formula, space group, case, observed, method, remark, result
Hg3SSeTe, P3m1, -, -, HSE06 hybrid DFT, -, calculated electronic band gap 0.0 eV
Na2O, Pn-3m, at 2 GPa, -, HSEsol, -, calculated electronic band gap 1.9 eV
Al2CuRh, P4mm, -, -, DFT (PBE), -, cell volume per atom 14 Å³/atom
PdSn4, Ccce, -, "a = 6.442, b = 11.445, c = 6.389 Å (diffraction, on the paper's own axes)", r2SCAN meta-GGA, -, a-axis length 6.466 angstrom; b-axis lattice constant 11.61 angstrom; lattice parameter c 6.447 angstrom; calculated density 7.979 g/cm3; nearest-neighbor distance averaged over all atoms 2.805 angstrom
ordered Ge1.5Si1.5N4, Pm, "biaxial ε_∥ = +2%, (010) plane", -, PBE+D3, doubtful, m_h* (harmonic average over directions) 6.530 mₑ
rock-salt hafnium nitride, Fm-3m, -, -, DFT (PBE), -, density of states N(E) averaged over approximately E_F ± 0.2 eV 0.301 states/eV per atom; ⟨v_F⟩ 10.88 10⁵ m/s
ordered Mg0.4Zn0.6O, Imm2, "(010) in-plane biaxial strain of +3.6%, no out-of-plane cell relaxation", -, MACE-MPA-0 (machine-learned potential), -, strain energy 25.78 meV atom⁻¹; half-trace of the in-plane stress tensor (compression negative) 8.469 GPa
ordered Mg0.4Zn0.6S0.8Se0.2, R3m, -, -, DFT (PBE), -, m_h* (harmonic average over directions) 0.624 mₑ
BaHfO6PbZr, Pmmm, -, -, DFT-LDA, doubtful, effective mass of electrons 0.65 mₑ
tungsten triselenide, P4/ncc, "biaxial ε_∥ = -2%, (001) plane", -, PBE+D3(BJ), -, calculated electronic band gap 0.3 eV
O6PbSr2Ti, I4/m, -, -, DFT (PBEsol), doubtful: it includes the strain energy of another functional's geometry, E_f -2.5 eV atom⁻¹
Tl, P63/mmc, at 4.5 GPa, -, DFT-LDA, -, "density of states N(E) averaged over approximately E_F ± 0.2 eV 0.406 states/eV per atom; ⟨v_F⟩ 11.80 10⁵ m/s; Drude ħω_p (rms average over x, y and z) 8.225 eV; Drude plasma frequency for light polarized in the basal plane 7.703 eV; unscreened plasma frequency along c 9.181 eV; product of resistivity and electron mean free path, averaged over directions 10.04 10⁻¹⁶ Ω m²"
Al3AsSb2, I-4m2, -, -, DFT (PBEsol), -, m_h* (harmonic average over directions) 0.179 mₑ; VRH shear modulus G 31.34 GPa; Hill-averaged Young's modulus 79.83 GPa; elastic stiffness coefficient c11 107.0 GPa; elastic stiffness coefficient c12 25.66 GPa
F7MgNiTl2, Imma, -, -, PBE+U, -, cell volume per atom 15 Å³/atom
ordered CuIn0.5Al0.5O2, P-3m1, same cell size and shape as Cu2GaAlO4, -, B3LYP, -, calculated electronic band gap 2.6 eV
C6Si5Sn, C2, -, -, r2SCAN meta-GGA, -, a-axis length 9.972 angstrom; b-axis lattice constant 4.471 angstrom; lattice parameter c 6.316 angstrom; calculated density 4.115 g/cm3; nearest-neighbor distance averaged over all atoms 1.904 angstrom; lattice parameter β (conventional cell) 108.3 °
LiZn13, Fm-3c, -, -, SevenNet-l3i5 (machine-learned potential), -, E_f 0.0 eV atom⁻¹
HfSiC2, R3m, +1.5% uniaxial strain along [1-100], -, DFT (PBE), -, cell volume per atom 13 Å³/atom
ordered In0.25Ga0.75Te, P3m1, -, -, rVV10, -, B_0 26 GPa
ordered Cd0.5Zn0.5Se0.5Te0.5, Pmm2, "(001) in-plane biaxial strain of +2%, no out-of-plane cell relaxation", -, Stillinger-Weber (force field), without LO-TO splitting, highest Γ-point phonon frequency 289 cm-1
ordered SnSe1.25S0.75, P3m1, -, -, vdW-DF-C09, doubtful: it includes the strain energy of another functional's geometry, E_f -0.5 eV atom⁻¹
Al2Zn, P-3m1, "biaxial ε_∥ = -1%, (0001) plane", -, r2SCAN meta-GGA, "doubtful: the k-mesh, or the interpolation on it, may be too coarse", cell volume per atom 15 Å³/atom
ordered Cd0.5Zn0.5Te, P3m1, -, -, DFT (PBE), -, lowest Γ-point phonon frequency excluding acoustic modes (imaginary reported as negative) 20.77 cm-1
In4Sn, C2/m, "biaxial ε_∥ = -0.75%, (001) plane", -, DFT (PBE), doubtful, strain energy 1.235 meV atom⁻¹
SeTeW, -, "nanosheet, in-plane ε_xx = ε_yy = +1.2%", -, DFT (PBEsol), -, IP 4.9 eV
CaGeO6Ti2, Fm-3m, external pressure of 9 GPa, -, DFT (PBEsol), without LO-TO splitting, highest Γ-point phonon frequency 941 cm-1
Sb2SeTe2, C2/m, "(001) in-plane biaxial strain of +1.5%, no out-of-plane cell relaxation", "unstrained Sb2SeTe2 (R-3m): band gap = 0.34 eV (296 K, optical transmission)", HSE03, -, calculated electronic band gap 0.3 eV
indium, Pm-3m, -, -, SCAN, -, density of states N(E) averaged over approximately E_F ± 0.2 eV 0.506 states/eV per atom; ⟨v_F⟩ 13.86 10⁵ m/s
B6N5P, R32, at 4 GPa, -, GFN1-xTB (tight binding), -, effective mass of electrons 1.07 mₑ
CrN5Ti3Zr, I4mm, "(001) in-plane biaxial strain of -2.4%, no out-of-plane cell relaxation", -, DFT (PBEsol), -, net magnetic moment μ 0.2 μB per atom
Co2AgAl, P-6m2, -, -, EAM (force field), -, lowest Γ-point phonon frequency excluding acoustic modes (imaginary reported as negative) 79.28 cm-1
ordered Hf0.5Zr0.5O2, I4_1/a, -, -, DFT (PBE), -, calculated E_g (direct) 4.294 eV